At the r2SCAN level, Re2Pt2B (P63/mmc) shows a magnetic moment of 0.00 μB/atom.
At the r2SCAN level, F3Y (#176) (temperature: 300) shows a lattice thermal conductivity in its best direction at 300 K by the Boltzmann equation in r2SCAN of 10.22 W/(m K), a lattice thermal conductivity in r2SCAN at 300 K in the worst direction of 5.82 W/(m K), a ratio of the lattice thermal conductivity in r2SCAN at 300 K in the best direction to that in the worst of 1.8, a mean lattice thermal conductivity with one isotope of each element at 300 K by the Boltzmann equation in r2SCAN of 7.29 W/(m K), a mean width of the phonons, as a share of their frequency, at 300 K by the Boltzmann equation in r2SCAN of 2.0 % and a free path beyond which half of the heat is carried at 300 K by the Boltzmann equation in r2SCAN of 21.1 nm.
According to HSE06, F6KMgRh (#149) has a computed least direct gap of 4.64 eV.
According to r²SCAN, of the electrons alone, at long wavelengths, Ba2CaO6W (#87) has a refractive index of 2.043 and a birefringence of 0.009.
According to HSE06, CoH6NaRa (#216) has a computed band gap of 4.40 eV.
At the r²SCAN+rVV10 level, rock-salt CsCl (Fm-3m) shows a volume of 41.5 Å³/atom. As measured, it has a volume of 43.24 Å³/atom (diffraction).
According to r²SCAN+rVV10, AuH7K3Pd2 (#10) has a difference between the highest and the lowest plasma frequency of 4.82 eV.
According to r²SCAN+rVV10, Li2BaSrBi2 (P-3m1) has a hole mass in the heaviest direction of 0.63 mₑ, a holes' distance to the next band at their edge of 0.14 eV, an electrons' least distance to the next band, among the states near their edge of 0.71 eV, a holes' least distance to the next band, among the states near their edge of 0.06 eV, a mean mass of the heavier carrier of 0.39 mₑ and a contrast between the electrons' and the holes' directions of 23.9.